At the r2SCAN+rVV10 level, hexagonal antiperovskite NaBa3N shows a calculated band gap of 0.0 eV. Experiment gives it a band gap of 0 eV (metallic, no gap).
At the r2SCAN+rVV10 level, the (3 0 -2) surface of monoclinic CdIn4Sb4S (Cm) shows a surface formation energy of 0.5 J/m^2.
According to DFT (r2SCAN), monoclinic Mg2Zr3O8 (C2/m) has a V/N of 13 Å³/atom.
According to hybrid DFT (HSE06), monoclinic ZnSnSbP (Cc) has a calculated direct gap Eg^dir of 0.88 eV, a calculated Eg (with SOC) of 0.80 eV, a density of 5.21 g cm⁻³ and an energy relative to the most stable decomposition products of 28 meV/atom.
According to DFT (r2SCAN), orthorhombic Sc3PN (Pnma) has a V/N of 16 Å³/atom.
According to r2SCAN0, Ca16MnZr15O48 (P-1) (remark: the magnetic order is undecided) has a magnetic moment of 0.0 μB/atom.
According to r2SCAN+rVV10, tetragonal AlTa2O6 (P4_2/mnm) has a density of 8.41 g cm⁻³, an energy relative to the most stable decomposition products of 35 meV/atom and a cohesive energy of the solid of 7.29 eV per atom.
According to r2SCAN+rVV10, monoclinic Ba2GeTe2Se2 (P2_1/m) has a shear modulus of 15 GPa and an E-modulus of 38 GPa.
At the DFT (r2SCAN) level, a neutral Mg vacancy in Mg3TeSe2 (Cc) (Mg-rich) shows a formation energy E_f of 4.6 eV.
At the hybrid DFT (HSE06) level, trigonal LaSnSbO6 (P312) shows a calculated direct gap Eg^dir of 5.18 eV and a calculated Eg (with SOC) of 5.03 eV.
At the r2SCAN+rVV10 level, tetragonal Ag2MgSnS4 (I-42m) shows a V/N of 24 Å³/atom.
At the r2SCAN0 level, cubic Ba16AsO15 (Im-3m) shows a calculated band gap of 2.0 eV.